Calculated properties

We ran rVV10 on neutral Va_S (site 2 of 5) in monoclinic Ti2Hf2S5Se3 [No. 6] (24-atom cell) and found that its density of states within about 0.4 eV of the Fermi level is 0.486 states/eV per atom.
We ran HSE on neutral Hf_Sc in orthorhombic Hf2ScCaN4 [No. 74] (32-atom cell, from the pure elements) (remark: doubtful: it includes the strain energy of another functional's geometry) and found that its formation energy is 0.71 eV.
When hexagonal Ga5PtSc3 [No. 189] is calculated with GGA-PBEsol, the volume is 17.1 Å³/atom.
We ran GGA-PBEsol on orthorhombic CuFrO [No. 63] and found that its bulk modulus is 22 GPa.
We ran GGA-PBEsol on orthorhombic SnNi2Sb [No. 57] and found that its formation energy is -0.32 eV/atom.
We ran DFT-LDA on an orthorhombic Ni5Co6Ir(001) slab [No. 71] (15.7 Å film) (remark: doubtful: it includes the strain energy of another functional's geometry) and found that its surface energy is 3.44 J/m2.
When orthorhombic NiCu2GeS4 [No. 42] is calculated with GGA-PBEsol (remark: doubtful), the magnetic moment is 0.05 μB/atom.
We ran r²SCAN+D3(BJ) on AsPN2F4 [Cm] and found that its electron effective mass is 0.83 m_e.
When tetragonal In3ZnSr4 [No. 123] is calculated with r²SCAN, the formation energy is -0.44 eV/atom.
We ran MACE-MPA-0 (machine-learned potential) on tetragonal NiYSiN [No. 129] and found that its shear modulus (Hill average) is 57.25 GPa, its Young's modulus (Hill average) is 146.7 GPa, its elastic constant C11 is 152.1 GPa, its elastic constant C12 is 71.75 GPa, its elastic constant C13 is 93.95 GPa and its elastic constant C33 is 205.3 GPa.
When perovskite TiYO3 is calculated with GGA-PBEsol, the lattice constant a is 5.651 Å, the lattice constant b is 7.573 Å and the lattice constant c is 5.264 Å. Experimentally, TiYO3 (Pnma) has a = 5.672 Å (295 K, X-ray diffraction, on the paper's own axes).
When neutral Zn_Ta in cubic ZnMn4Ta [No. 216] (24-atom cell) is calculated with PBEsol+DMFT, the largest lasting moment of a d shell in the paramagnet is 0.744 μB and the largest instantaneous moment of a d shell is 2.120 μB.
When a tetragonal TaHf4N4(101) slab [No. 87] (11.4 Å film) is calculated with N12, the density of states within about 0.2 eV of the Fermi level is 0.512 states/eV per atom.
We ran SevenNet-0 (machine-learned potential) on a tetragonal Ni5Rh4(100) slab [No. 139] (7.7 Å film) and found that its surface energy is 2.34 J/m2.
When orthorhombic Si8C2Sn5Ge [No. 38] is calculated with PET-OMAD-S (machine-learned potential), the bulk modulus is 75 GPa.
When In_Ga in monoclinic Ga4Pd8Y [No. 12] (1 in 8) is calculated with GGA-PBEsol (remark: doubtful: it relaxed to a cell whose proportions differ from the given one's by over 8%), the density of states within about 0.4 eV of the Fermi level is 0.412 states/eV per atom.
When Zr2Ti2VN5 [I4mm] is calculated with r²SCAN, the computed band gap is 0.00 eV.
We ran HISS+SOC on the (100) surface of CdHg2SeTe2 [Imm2] (6.8 Å film) and found that its electron affinity is 4.07 eV.
We ran GGA-PBEsol on Si_Ni in rhombohedral nickel monoxide [No. 166] (1 in 14) (remark: doubtful: the moment doesn't fit the electron count, so bands are partly filled on this k-mesh) and found that its net spin moment of the cell is 0.667 μB and its largest spin moment on one atom is 1.279 μB.
We ran HSE on neutral Va_Hf (next to 6 C) in trigonal AlHf3CN [No. 164] (48-atom cell) and found that its density of states within about 0.4 eV of the Fermi level is 0.285 states/eV per atom.
When the (11-20) surface of NiAgF2 [R-3m] (5.8 Å film) is calculated with HSE, the magnetic moment is 0.50 μB/atom.
When monoclinic Ga3Ni2Ca3 [No. 12] is calculated with HSE, the density of states within about 0.2 eV of the Fermi level is 0.402 states/eV per atom.
When rhombohedral PdCr3N [No. 166] is calculated with GGA-PBEsol (remark: not the ground state; doubtful), the density of states within about 0.4 eV of the Fermi level is 1.282 states/eV per atom.
We ran PBEsol+SOC on hexagonal CoMn5 [No. 189] and found that its density of states within about 0.2 eV of the Fermi level is 1.239 states/eV per atom.
We ran DD-RSH-CAM on Fe_Si in thortveitite-type indium disilicate (1 in 8) and found that its computed widest gap near the Fermi level is 3.395 eV, its computed gap between filled and empty levels is 3.395 eV, its net spin moment of the cell is 4 μB and its largest spin moment on one atom is 3.807 μB.
We ran HSE on tetragonal Ir2UGe2 [No. 129] (remark: not the ground state) and found that its magnetic moment is 0.49 μB/atom.
When PbSbO2I [Cmcm] is calculated with DFT-LDA, the hole mass (harmonic mean over directions) is 0.855 m_e.
We ran SOGGA on Ta2NbAg6 [R-3m] and found that its density of states within about 0.4 eV of the Fermi level is 0.357 states/eV per atom and its energy of mixing from NbAg2 and TaAg2 in the P6/mmm structure is -0.750 meV/atom.
When triclinic Ga3Al5In4P6As6 [No. 1] is calculated with r²SCAN, the electron effective mass is 0.17 m_e.
We ran r²SCAN on a tetragonal NiIr4Y5(110) slab [No. 123] (7.1 Å film) and found that its surface energy is 1.45 J/m2.
We ran HSE on a monoclinic Cu7Co(010) slab [No. 11] (5.0 Å film) and found that its computed band gap is 0.00 eV.
When triclinic PtHfSe3Te [No. 1] is calculated with r²SCAN+D3(BJ) (remark: doubtful: the average over energy may be far from the value at the Fermi level itself, and can even change the other way), the density of states within about 0.4 eV of the Fermi level is 0.214 states/eV per atom.